Sc3SnC (Pm-3m), neutral Sc interstitial, 35-atom cell, from the pure elements by DFT (PBEsol) -> formation energy 4.56 eV
2H delafossite CuAlO2, neutral Al-on-Cu antisite, 32-atom cell, from the pure elements by DFT (PBEsol) -> formation energy -0.49 eV
phenacite-type Ge3N4 (0001) surface, 6.1 Å film by DFT (PBE) -> electron affinity 4.92 eV
Si4C3Ge (0 1 0) surface (Cm, #8), 4.8 Å film by DFT (PBEsol) -> work function 5.03 eV
InGaAlP3 (0 1 0) surface (Cm, #8), 8.0 Å film by HSE06@PBE -> calculated smallest direct gap 2.322 eV
TaNb3AsP3 (Cm) by DFT (PBE) -> volume 16.4 Å³ per atom
α-SnO, P replacing O, 1 in 16 by revPBE+D3(BJ) -> substitution energy 4.57 eV
SiO2 (1 0 0) surface (Pna2_1, #33), 10.2 Å film by Tersoff (force field) -> surface energy 1.96 J/m²; vs experiment: SiO2 (amorphous, fused silica): mean surface energy = 0.3 J/m² (approximate, solid-vapour)
alpha-GeTe (R3m), (11-20) surface, 10.4 Å film by r2SCAN meta-GGA -> calculated band gap 0.78 eV; vs experiment: bulk GeTe (distorted rock salt, R3m): band gap = 0.6 eV
InGaSe2 (Pm), sheet, 1 layer by HSE06@PBE -> ionization energy 6.35 eV
Hf2Ti3CN4 (R3m), neutral Ti-on-Hf antisite (next to 3 C and 3 N), 40-atom cell by SCAN -> density of states within about 0.4 eV of the Fermi level 0.353 states/eV per atom
ordered Hf0.5Zr0.5C (R-3m, #166), neutral Zr self-interstitial, 28-atom cell by DFT (PBEsol) -> largest shift of a host atom 0.431 Å
Cu2GaAlO4 (Pnnm) by DFT (PBE) -> formation energy -1.69 eV per atom
CdZnW2O8 (P2, #3), neutral W-site vacancy (4-fold site), 24-atom cell, from the pure elements by r2SCAN meta-GGA (remark: doubtful: it includes the strain energy of another functional's geometry) -> formation energy 12.60 eV
Li2AuAlAs2 (R3m, #160) by DFT (PBEsol) -> density of states within about 0.2 eV of the Fermi level 0.111 states/eV per atom
A15 Nb3Ge, Ga replacing Ge, 12.5% Ga by r2SCAN meta-GGA -> lattice constant a 5.146 Å, mean distance from the doped site to its 12 nearest neighbours 2.894 Å, change in volume per atom 0.087 %
B2 VMn (1 1 0) surface, 4.1 Å film by WC (remark: doubtful) -> density of states within about 0.2 eV of the Fermi level 1.393 states/eV per atom
NbMoS4 (Cm), sheet, 1 layer by PBE+D3(BJ) -> density of states within about 0.2 eV of the Fermi level 0.487 states/eV per atom
Sb4SSeTe4 (Pm, #6), 2D sheet, 1 layer by PBE+D3(BJ) -> formation energy -0.08 eV per atom
Co2NiSi6 (1 0 1) surface (I4/mmm, #139), 3.7 Å film by DFT (PBEsol) -> work function 4.71 eV
ZnSiP2 (R3m, #160), Ge replacing P (next to 1 Si and 3 Zn), 1 in 14 by DFT (PBEsol) -> density of states within about 0.4 eV of the Fermi level 0.256 states/eV per atom
FeNi (P-6m2), (11-20) surface, 8.8 Å film by DFT (PBE) -> work function 4.27 eV
PbBr2, 2D sheet by DFT (PBE) -> electron affinity 4.29 eV
Si3N4, (0001)-cut slab, about 7 Å thick by DFT (PBEsol) -> electron affinity 3.92 eV
3C-SiC (F-43m), Sb substituting for Si, 1 in 16 by DFT (PBEsol) -> lattice constant a 4.402 Å, mean distance from the doped site to its 4 nearest neighbours 2.073 Å, change in volume per atom 2.433 %
ordered Hf0.5Zr0.5W2 (F-43m, #216) by DFT (PBE) -> lattice constant a 7.635 Å
cubic double perovskite Ba2NaOsO6, neutral O-site vacancy, 30-atom cell by DFT (PBE) (remark: doubtful) -> density of states within about 0.4 eV of the Fermi level 0.374 states/eV per atom, spin polarisation near the Fermi level 63.51 %, net spin moment of the cell 4.972 μB
Cr5Te5S3 (Cm, #8) by DFT (PBEsol) -> density 5.903 g/cm³, mean distance to the nearest neighbour 2.451 Å, lattice constant a 12.04 Å, lattice constant b 7.407 Å, lattice constant c 8.233 Å, β of the conventional cell 130.3 °
chalcopyrite AgGaSe2 by DFT (PBE) -> calculated smallest direct gap 0.212 eV; vs experiment: band gap = 1.8 eV
CdSnAs2 (11-20) surface (R-3m, #166), 8.0 Å film by optB88-vdW (remark: doubtful: it includes the strain energy of another functional's geometry) -> surface energy 0.55 J/m²
zinc-blende GeC, Ga replacing Ge, 1 in 16 by PET-OMat-S (machine-learned potential) -> substitution energy 0.65 eV
B19 TiPt by r2SCAN meta-GGA -> density of states within about 0.2 eV of the Fermi level 0.829 states/eV per atom, mean Fermi velocity 3.806 10⁵ m/s